monoclinic Ni₃BaSe₄ (space group P2₁/c, #14) was studied in r2SCAN meta-GGA (remark: the magnetic order is undecided), where its maximum local magnetic moment equals 0.80 Bohr magnetons, its volume magnetization μ0M equals 0.03 T and its magnitude of the spin polarization at the Fermi level equals 7 %. tetragonal GaMn₂ZrGe (space group I4mm, #107) was studied in r2SCAN meta-GGA, where its noncollinear stabilization energy relative to the most stable collinear configuration equals 27.1 meV per magnetic atom, its energy gain of noncollinear order at fixed geometry equals 30.9 meV per magnetic atom, its noncoplanar stabilization energy relative to the most stable coplanar or collinear spin configuration equals 0.0 meV per magnetic atom, its energy gain of the lowest magnetic state found (collinear or noncollinear) over the trial's own order equals 39.3 meV per magnetic atom, its angle between the nearest non-collinear spins equals 92 degrees and its net magnetization per magnetic atom after relaxation of the spin directions equals 1.90 Bohr magnetons. rhombohedral Sn₂Hg₃K₂ (011̄5) (space group R3̄m, #166) was studied in r²SCAN+rVV10, where its workfunction equals 3.09 eV. Within r2SCAN meta-GGA, trigonal MnZnCaN₂ (011̄1) (space group P3m1, #156) (remark: may be polar) is found to have a specific surface energy of 1.15 J/m². Within r2SCAN meta-GGA, trigonal Tl₅Au₂Tc (space group P321, #150) is found to have an E_f of 0.03 eV per atom. Al2WN4 (space group Cc) was studied in r2SCAN meta-GGA, where its E_f equals -1.02 eV per atom. In experiments on Ni0.5Pt0.5 (alloy, Fm-3m), the ordered moment is 0.28 μB (for Ni, magnetic diffuse neutron scattering). In experiments on PtNi (disordered, Fm-3m), the saturation moment per atom is 0.25 μB (disordered, vibrating sample magnetometer). Within r2SCAN meta-GGA, CuAu-type PtNi is found to have a maximum local magnetic moment of 0.93 Bohr magnetons, a volume magnetization μ0M of 0.54 T, a magnitude of the spin polarization at the Fermi level of 58 % and an energy advantage of parallel spin alignment over the best alternative arrangement of 4 meV per magnetic atom. Within r2SCAN meta-GGA, tetragonal AlMn₂Ge₂ (space group P4/mmm, #123) is found to have a maximum local magnetic moment of 3.40 Bohr magnetons, a volume magnetization μ0M of 0.00 T, a magnitude of the spin polarization at the Fermi level of 0.00 % and an energy advantage of parallel spin alignment over the best alternative arrangement of -87 meV per magnetic atom. Within r2SCAN meta-GGA, orthorhombic TaMn₂Ba₄SbO₁₁F (space group Cmc2₁, #36) is found to have an E_f of -2.79 eV per atom. Au2SnMoS6 (space group P21/m) was studied in r²SCAN+rVV10, where its E_f equals -0.19 eV per atom. Within r2SCAN meta-GGA, SrCa2In2N4 (space group I41/acd) (no spin) is found to have a volume per atom of 16.4 Å^3/atom. NbRe2Rh5 (space group Pmmn) was studied in r2SCAN meta-GGA, where its calculated energy gap equals 0.00 eV.